{"compound": "(100) α-MoGe2 surface", "system": "12.6 Å thick film", "method": "GGA-PBE", "work function Φ [eV]": 4.8}
{"compound": "B2 NiAl", "space_group": "Pm-3m", "system": "(110) surface, 12.1 Å film", "method": "GGA-PBE", "work function Φ [eV]": 4.7, "experiment": "work function 4.81 eV (CsCl structure (B2), (110) face, photoemission low-energy cutoff)"}
{"compound": "(100) Co2HfSi2 surface", "space_group": "I4/mmm", "system": "5.5 Å thick film", "method": "GGA-PBEsol", "work function Φ [eV]": 4.6}
{"compound": "HfSnS2Se2", "system": "ultrathin sheet", "method": "WC", "remark": "doubtful", "work function Φ [eV]": 6.1}
{"compound": "ZrSeTe", "space_group": "P-3m1", "system": "ultrathin sheet, number of layers: 1", "method": "PBE+D3(BJ)", "work function Φ [eV]": 4.9}
{"compound": "NbSSe", "space_group": "P63mc", "system": "ultrathin sheet, 2 layers thick", "method": "DFT-LDA", "remark": "doubtful", "work function Φ [eV]": 6.1}
{"compound": "(11-20) WC-type MoP surface", "system": "6.4 Å thick film", "method": "GGA-PBEsol", "work function Φ [eV]": 4.6}
{"compound": "(10-10) WN surface", "space_group": "P63mc", "system": "5.1 Å thick film", "method": "GGA-PBE", "work function Φ [eV]": 4.9, "experiment": "WN (phase not stated): work function 5 eV"}
{"compound": "(110) ordered TiGa0.5Al0.5 surface", "space_group": "Pmmm", "system": "4.6 Å thick film", "method": "vdW-DF-cx", "work function Φ [eV]": 4.1}
{"compound": "(001) PdSi surface", "space_group": "P213", "system": "4.9 Å thick film", "method": "GGA-PBE", "work function Φ [eV]": 4.6}
{"compound": "(100) beta-SbO2 surface", "system": "8.7 Å thick film", "method": "PBEsol+D3(BJ)", "work function Φ [eV]": 5.6}
{"compound": "Ce2NiSi3", "space_group": "P-6m2", "system": "(11-20) surface, 8.1 Å film", "method": "r²SCAN", "work function Φ [eV]": 3.7}
{"compound": "(11-20) ZrBeSi surface", "space_group": "P63/mmc", "system": "7.4 Å thick film", "method": "DFT-LDA", "work function Φ [eV]": 4.5}
{"compound": "(111) ThTl3 surface", "space_group": "Pm-3m", "system": "8.2 Å thick film", "method": "r2SCAN+SOC", "work function Φ [eV]": 3.8}
{"compound": "Zr", "system": "(111)-oriented film, t ≈ 10 Å, outermost Zr atoms replaced with Ta", "method": "RPBE", "work function Φ [eV]": 4.5}
{"compound": "(010) Si3CSn2 surface", "space_group": "Imm2", "system": "5.9 Å thick film", "method": "GGA-PBEsol", "work function Φ [eV]": 4.7}
{"compound": "TaS2", "system": "sheet", "method": "optB88-vdW", "work function Φ [eV]": 6.2}
{"compound": "(111) Ni surface", "system": "10.0 Å thick film", "method": "DFT-LDA", "work function Φ [eV]": 5.3, "experiment": "work function 5.4 eV (single crystal, (111) face, photoemission)"}
{"compound": "(10-10) YRe2 surface", "space_group": "P63/mmc", "system": "14.1 Å thick film", "method": "AM05", "work function Φ [eV]": 2.5}
{"compound": "(111) fluorite-type CoSi2 surface", "space_group": "Fm-3m", "system": "15.3 Å thick film", "method": "DFT-LDA", "work function Φ [eV]": 5.3, "experiment": "CoSi2 (Fm-3m): work function 4.4 eV (approximate mid-value of reported values)"}
{"compound": "Ti", "system": "(10-10)-oriented film, t ≈ 13 Å, outermost Ti atoms replaced with Ta", "method": "GGA-PBEsol", "work function Φ [eV]": 4.7}
{"compound": "IrO2", "system": "(001)-oriented film, t ≈ 10 Å, outermost Ir atoms replaced with Ge", "method": "GGA-PBEsol", "work function Φ [eV]": 6.0}
{"compound": "(111) Rb2SbCl6 surface", "space_group": "Fm-3m", "system": "11.7 Å thick film", "method": "GGA-PBEsol", "work function Φ [eV]": 5.2}
{"compound": "(010) Sc2Pt3Si2 surface", "space_group": "Pbam", "system": "13.0 Å thick film", "method": "GGA-PBE", "work function Φ [eV]": 3.4}
{"compound": "(100) La3SiI5 surface", "space_group": "P-1", "system": "7.8 Å thick film", "method": "r²SCAN", "remark": "doubtful", "work function Φ [eV]": 3.2}
{"compound": "(11-20) CuZnS2 surface", "space_group": "P3m1", "system": "3.7 Å thick film", "method": "GGA-PBE", "work function Φ [eV]": 6.0}
{"compound": "ordered Ta0.5Nb0.5S2", "system": "ultrathin sheet", "method": "GGA-PBEsol", "work function Φ [eV]": 5.2}
{"compound": "(10-10) Cd3In surface", "space_group": "R-3m", "system": "4.8 Å thick film", "method": "GGA-PBE", "work function Φ [eV]": 3.9}
{"compound": "ZrWC2", "system": "(11-20)-oriented film, ≈9-Å-thick layer with the outermost W substituted by Nb, indices in the ordered crystal's lattice basis", "method": "GGA-PBEsol", "work function Φ [eV]": 3.5}
{"compound": "HfTiGe2Si2", "space_group": "F222", "system": "(110) surface, 6.5 Å film", "method": "GGA-PBEsol", "work function Φ [eV]": 4.6}
{"compound": "(10-10) Mg2CdO3 surface", "space_group": "P-3m1", "system": "5.3 Å thick film", "method": "revPBE", "work function Φ [eV]": 2.5}
{"compound": "(001) FeCo2 surface", "space_group": "I4/mmm", "system": "5.3 Å thick film", "method": "DFT-LDA", "work function Φ [eV]": 4.4}